Calculated properties

Crystal  Space group  System  Functional  Result  observed
GaBNP  Pmc21  -1.2% uniaxial strain along [100]  evGW0@r2SCAN  calculated direct band gap 1.701 eV  -
WSSe  R3m  -  LMBJ  calculated direct band gap 1.797 eV  WSSe (alloy, P63/mmc): optical gap = 1.77 eV (1 layer, micro-photoluminescence peak)
MgZnSSe  R3m  under 1.5 GPa  HISS  calculated direct band gap 3.265 eV  -
SnSi2  I-4m2  -  DFT-HSE06  calculated direct band gap 0.864 eV  -
Li2GeTe3  Imm2  -  DFT-r2SCAN  calculated direct band gap 0.272 eV  -
Sc2CuAgSn2S6  Cm  uniaxially strained by +2% along [100]  GW (G0W0 from r2SCAN)  calculated direct band gap 2.433 eV  -
alpha-NaFeO2-type SrHfN2  -  -2% biaxial strain parallel to (0001)  TASK  calculated direct band gap 1.813 eV  -
γ-GaSe  R3m  +2% uniaxial strain along [1-100]  DFT (LDA)  calculated direct band gap 0.564 eV  unstrained GaSe (R3m): band gap = 2.0 eV
GaAl4N5  R3m  -  HSE12s  calculated direct band gap 4.744 eV  -
ZnO  P63mc  -1% biaxial strain in the (11-20) plane  MS0  calculated direct band gap 0.939 eV  unstrained ZnO (hexagonal, P63mc): band gap = 3.35 eV
SrMgAsO4F  C2/c  -  DFT-HSE06  calculated direct band gap 6.208 eV  -
MoTe2  P6_3mc  -  DFT (LDA)  calculated direct band gap 1.022 eV  MoTe2 (P63/mmc): smallest direct gap = 1.06 eV (spectroscopic ellipsometry)
Cu4ZrS4  I-42m  -0.8% biaxial strain parallel to (110)  DFT-HSE06  calculated direct band gap 2.914 eV  -
LiCaAs  P6_3/mmc  -  HSE03  calculated direct band gap 2.005 eV  -
Cd3HgTe4  R3m  uniaxially strained by +0.75% along [1-100]  DFT-r2SCAN  calculated direct band gap 0.502 eV  Cd0.75Hg0.25Te (alloy, F-43m): optical gap = 1.15 eV (film, electrodeposited as x = 0.72, annealed at 300 C with Hg loss, optical absorption)
Rb2NaInCl4  P2/m  using the Rb2NaInBr4 cell parameters  DFT-HSE06  calculated direct band gap 4.303 eV  -
AlN  P4_2/mnm  under 6 GPa  DFT-PBEsol  calculated direct band gap 3.948 eV  AlN (F-43m): smallest direct gap = 5.93 eV (film, spectroscopic ellipsometry)
β′-MoO3  -  +2% biaxial strain parallel to (001)  DFT-HSE06  calculated direct band gap 2.361 eV  MoO3 (orthorhombic alpha-MoO3, Pnma): smallest direct gap = 3.2 eV (nanostructure, diffuse reflectance spectroscopy)
NaHS  I4/m  +2.4% biaxial strain in the (001) plane  DFT-HSE06  calculated direct band gap 3.869 eV  -
ZrGeO4  Cmmm  +3% biaxial strain in the (001) plane  DFT-r2SCAN  calculated direct band gap 1.906 eV  -
In3AlAs3Sb  Pmm2  under 2 GPa  N12-SX  calculated direct band gap 0.782 eV  -
Mg3Cd3S4Se2  P4mm  -  evGW0@r2SCAN  calculated direct band gap 2.486 eV  -
BeZn4S4Te  R3m  -  PBEsol+U  calculated direct band gap 0.468 eV  -
Cs5AuO2Te  P4/mmm  -  LAK  calculated direct band gap 1.017 eV  -
ScInN2  P2/m  -  revM06  calculated direct band gap 4.576 eV  -
ScY2Ga2N5  R3m  using the ScIn2Ga2N5 cell parameters  MN12-SX  calculated direct band gap 2.751 eV  -
Al5P4Sb  I-4  -1.5% biaxial strain in the (001) plane  DFT-PBEsol  calculated direct band gap 1.419 eV  -
CaTlSeBr  R3m  -  HISS  calculated direct band gap 3.506 eV  -
SiO2  C2  -  BEEF-vdW  calculated direct band gap 5.338 eV  SiO2 (P42/mnm): optical gap = 8.75 eV (single crystal, 290 K, optical absorption threshold)
Mg2GaPN4  Pmn21  +1.6% biaxial strain in the (001) plane, other dimensions held  DFT-r2SCAN  calculated direct band gap 2.874 eV  -
cubic InP  F-43m  -2% biaxial strain parallel to (110)  r2SCAN0  calculated direct band gap 2.491 eV; E_strained − E_unstrained 9.826 meV/atom; average in-plane normal stress (+ tensile, − compressive) -3.046 GPa  unstrained InP (sphalerite, F-43m): band gap = 1.35 eV (at Γ)
Ga2Al2Te3Se3  Cm  -  DD-PBE0  calculated direct band gap 1.413 eV  -